Computed values

Crystal; Space group; Case; Functional; Bulk modulus B [GPa]; experiment
SnPb3Te4; Pm-3m, no. 221; -; PET-OMAD-S (machine-learned potential); 44; -
NiAs-type NiTe; -; -; PET-OMat-S (machine-learned potential); 93; bulk modulus = 103 GPa
B20 PtAl; P213, no. 198; -; PBEsol; 204; -
B2 CaPd; -; -; LDA; 71; -
RuAgCu2; P3m1, no. 156; -; PBEsol; 185; -
IrO2; P42/mnm; -; PBEsol; 301; -
W2RuAl5; P4/mmm, no. 123; -; PET-MAD-S 1.6 (machine-learned potential); 165; -
Sn3PbTe4; Pm-3m, no. 221; -; PET-OMAD-S (machine-learned potential); 42; -
PtCu2Al; P-3m1, no. 164; -; PET-MAD-S 1.6 (machine-learned potential); 150; -
NiAs-type ScTe; -; -; PBEsol; 71; -
RbF; Fm-3m, no. 225; on the lattice of CsF; PBE; 9; unstrained RbF (rock salt, Fm-3m): bulk modulus = 28.02 GPa (single crystal, 300 K, adiabatic, ultrasonic pulse)
akimotoite (MgSiO3); -; at 6 GPa; PET-OMAD-S (machine-learned potential); 225; MgSiO3 (ilmenite structure, R-3) at ambient pressure: bulk modulus = 212 GPa (298 K, adiabatic)
magnesite (MgCO3); R-3c, no. 167; -; PBEsol; 113; bulk modulus = 107 GPa (calcite structure, powder, 300 K, high-pressure energy-dispersive XRD)
AlYO3; P3m1; -; PBEsol; 102; AlYO3 (Pnma): bulk modulus = 204 GPa (room-temperature measured value quoted from Poirier)
MgZnO2; P4/mmm; +1.5% shear strain between [001] and [100]; PBEsol; 173; -
TaRhCo2; P4/mmm, no. 123; -; PBEsol; 278; -